Compound  Symmetry  experimental value  Method  Cell volume per atom [Å³/atom]
orthorhombic CuHS  Pnma  -  r2SCAN+D4  12.8
hexagonal AlBa2GaGe2  P-6m2  -  r2SCAN+rVV10  27.6
hexagonal LuPt2Zn3  P6/mmm  -  r2SCAN meta-GGA  16.6
trigonal AuF6Hg2Sb  P-31m  -  r2SCAN+rVV10  15.3
monoclinic Hg2O4S  C2  Hg2O4S (P2/c): volume 16.59 Å³/atom (295 K, diffraction)  r2SCAN+rVV10  17.2
Ti2V2AlC2N  P63/mmc  -  r2SCAN meta-GGA  10.8
trigonal CLu4N2Sn  P3m1  -  DFT (PBE)  17.1
NiTaTe5  Cmcm  -  r2SCAN+rVV10  26.7
monoclinic BK3P2  C2/c  volume 29.20 Å³/atom (diffraction)  r2SCAN+rVV10  28.4
hexagonal Ba2BiPSr  P-6m2  -  r2SCANh  39.7
wurtz-stannite Cu2HgS4Si  -  -  HSE06 hybrid DFT  19.6
hexagonal CuSn  P6/mmm  CuSn (P63/mmc): volume 19.33 Å³/atom (diffraction)  DFT (PBE)  19.9